Computed values

## tetragonal RbCaAs (#129)
r2SCAN meta-GGA results
density: 3.17 g/cm^3
decomposition energy (negative if stable): -99 meV per atom
cohesive energy: 2.94 eV per atom

## cubic magnesium iron hydride (Mg2FeH6) (#225)
r2SCAN meta-GGA results
enthalpy of formation: -0.32 eV per atom
measured: formation enthalpy -232 kJ/mol, or -0.267 eV per atom (from the van 't Hoff equation)

## cubic CsKI2 (#225)
r2SCAN+rVV10 results
magnetization M: 0.00 μB/atom

## orthorhombic LiAlTiO4 (#74)
r2SCAN meta-GGA results
B0: 153 GPa

## threefold vacancy beside Sn in HfO2 at Δμ(O) = −2 eV
VASP (PBEsol, Makov-Payne) results
first-electron trap depth: 1.80 eV
optical ionization energy of the first trapped electron: 3.15 eV
binding energy Eb: 0.393 eV

## tetragonal BaSbO2I (#129)
r2SCAN+rVV10 results
magnetization M: 0.00 μB/atom

## SrIrO3 on AO-ended BaZrO3 at −1.5% strain
GGA-PBEsol results
interface separation work (W_sep): 3.40 J/m2

## cubic Ba2MgTeO6 (#225)
HSE06 hybrid DFT results
calculated band gap: 4.02 eV

## (111) cubic La3Tl surface (#221)
GGA-PBE results
work function: 3.04 eV

## Al2O3: α-Al2O3 with 1 C, 1 Mg and 2 H added, and 2 Al removed, in charge state +2, structure dee7e5
Our DFT code (PBEsol) results
energy difference ΔE with respect to the starting configuration: -0.36 eV

## SiC containing 1.2×10¹⁶ phosphorus atoms/cm³ at a strain of +0.44%
VASP (PBEsol) results
binding energy: 44.0 meV
root-mean-square radius: 2.98 nm
temperature of free-carrier freeze-out: 115 K

## stibnite-type BiSbSe3, H at an interstitial site
the study of a defect (r2SCAN+rVV10, against HSE06's band edges) results
defect formation energy E_f (EF at midgap, most favorable chemical potentials): 0.94 eV

## PdAu (Pmma), (011) surface
r2SCAN meta-GGA results
work function: 5.33 eV

## orthorhombic Ba5Nb2O10 (#20)
r2SCAN meta-GGA results
volume: 17.2 Å^3/atom

## 1.4 µm thick Al3InP4 layer with a doping concentration of 3 × 10¹⁶ cm⁻³
VASP (mBJ) results
remark: an upper limit
log10 of the tunneling current at the breakdown voltage: -20 A/cm²

## GaIn3As4 (strain: +1.2%)
VASP (HSE06, coarse mesh) results
bimolecular radiative recombination coefficient B: 0.524 10⁻¹⁰ cm³/s
log10 of the direct hhe Auger coefficient: -27.43 cm⁶/s
min(EX, EL) − EΓ: 0.666 eV

## rhombohedral YNi3 (#166)
r2SCAN meta-GGA results
density: 7.79 g/cm^3
decomposition energy (negative if stable): -3 meV per atom
cohesive energy: 4.87 eV per atom
DOS at EF: 0.72 per eV per atom

## Si: the Si(001) surface with 1 As, 1 Si and 2 H added, structure c3c0b3
Our DFT code (PBEsol) results
energy difference ΔE with respect to the starting configuration: -0.45 eV

## tetragonal BaCaSbH (#129)
HSE06 hybrid DFT results
calculated band gap: 1.03 eV

## (110) cubic Sr3NPo surface (#221)
r2SCAN+rVV10 results
work function: 2.75 eV

## HfGeO4 (I41/a)
r2SCAN+rVV10 results
calculated smallest direct gap: 5.15 eV

## orthorhombic TlBiO2(NO3)2 (#32)
r2SCAN+rVV10 results
density: 6.65 g/cm^3
decomposition energy (negative if stable): 32 meV per atom
cohesive energy: 3.75 eV per atom

## (001) tetragonal SrLaNi2N2 surface (#115)
r2SCAN meta-GGA results
work function: 2.37 eV

## monoclinic Mg4PCl5 (#12)
DD-r2SCANH results
DD-r2SCANH minimum direct gap minus fundamental gap: 0.00 eV

## monoclinic Sr4PNI2 (#10)
r2SCAN meta-GGA results
enthalpy of formation: -1.44 eV per atom

## (0001) trigonal KRaBaPt surface (#156)
r2SCAN+rVV10 results
surface energy γ: 0.18 J/m2

## SiO2: α-quartz with 2 H added, structure ad3efa
Our DFT code (PBEsol) results
energy difference ΔE with respect to the starting configuration: 0.20 eV

## delafossite copper aluminum oxide (#166), gap: HSE06, wavelength: 589, thickness: 500
an independent-particle absorption spectrum (r2SCAN, shifted to HSE06's gap) results
V-number: 14.7

## Cd4BeTe5 (Imm2)
r2SCAN meta-GGA results
density: 5.62 g/cm^3
decomposition energy (negative if stable): 28 meV per atom
cohesive energy: 2.46 eV per atom

## monoclinic KPtBr3 (#14)
r2SCAN+rVV10 results
volume: 30.4 Å^3/atom

## rhombohedral K3Ag3As2 (#166)
r2SCAN+rVV10 results
volume: 26.9 Å^3/atom
measured: volume 27.64 Å³/atom (diffraction)

## Ba3MgS3Cl2 (P63/mcm), (0001) surface, another cut
r2SCAN+rVV10 results
remark: perhaps lowered by a distortion
surface energy γ: 0.56 J/m2